First-principles data

formula  space group  system  functional  remark  calculated band gap [eV]  lab value
As2S3  C2/m  on the lattice of As2Se3  HSE06@PBE  -  1.2  unstrained As2S3 (amorphous): optical gap 2.32 eV (Tauc plot)
trigonal Al3PAsSb  P3m1  +2.25% shear strain between [0001] and [11-20]  AM05  -  0.5  -
orthorhombic ordered Ge0.25Si0.75O2  Cmmm  -  PBEsol+D3(BJ)  -  3.5  -
orthorhombic germanium dioxide  Ima2  -  PBEsol  -  3.6  GeO2 (rutile, P42/mnm): band gap 4.68 eV (10 K, optical absorption)
cubic Ca3PBi  Pm-3m  -  WC  doubtful: the gap is so narrow that the bands may be crossed or inverted  0.1  -
KGaSSe  -  two-dimensional structure  MS2  -  0.0  -
hexagonal RePt9  P-6m2  -  PBEsol  -  0.0  -
Ba2LaTaO6  R-3  -  HSE06@PBE  -  5.4  -
tetragonal YVO2Se2  P-4m2  -  SCAN  -  0.0  -
orthorhombic Pb2SbVO6  Amm2  +0.75% biaxial strain in the (100) plane  r2SCAN  -  1.7  -
hexagonal NbMoSe2Te2  P-6m2  at 3 GPa  vdW-DF-cx  -  0.0  -
trigonal MoSSe  P3m1  -  HSE06@PBE  -  0.9  MoSSe (P3m1): optical gap 1.78 eV (film, 1 layer, 0 K, photoluminescence of the neutral exciton)
monoclinic MgSnZn2O4  Pm  -  RPBE  -  1.2  -
alpha-beryllium chloride  -  -  PBE0@PBE  -  8.7  -
trigonal TaNbS3Se  P3m1  -  r2SCAN+D3(BJ)  -  0.0  -
rhombohedral ZrNbC2  R-3m  on the lattice of VNbC2  PBE  -  0.0  -